Computed values

Formula; Space group; System; Functional; Remark; Result; lab value
NbTiN₂; No. 123; -; GGA-PBEsol; -; atomic volume 9.9 A^3/atom; -
GaIn₃H₁₂; No. 166; -; GGA-PBEsol; -; calculated bandgap 0.28 eV; -
VO₂; No. 225; -; HSEsol; -; largest on-site spin moment 1.054 μ_B; -
Nb2Mo2S5Se3; -; sheet, +1% biaxial strain in its plane; PW91; doubtful; WF 5.88 eV; -
Ta₄O₅S₅; No. 2; -; SevenNet-0 (machine-learned potential); -; atomic volume 23.5 A^3/atom; -
Al₂Cu; No. 139; -; PET-OMat-S (machine-learned potential); -; atomic volume 14.5 A^3/atom; Al2Cu (I4/mcm): volume = 14.96 Å³/atom (diffraction)
SnSe; -; nanosheet; PW91; -; calculated lowest direct band-gap energy E_dir 1.015 eV; -
Hf2ZrS6; -; sheet, +1.5% biaxial strain in its plane; GGA-PBEsol; -; ionization potential 6.44 eV; -